Calculated properties

* cubic LaCoO3 [Pm-3m]: DFT (PBEsol) atomic volume 11 A^3/atom [measured: volume 11.15 Å³/atom (diffraction)]
* CoAl [R-3m]: DFT (PBE) atomic volume 13 A^3/atom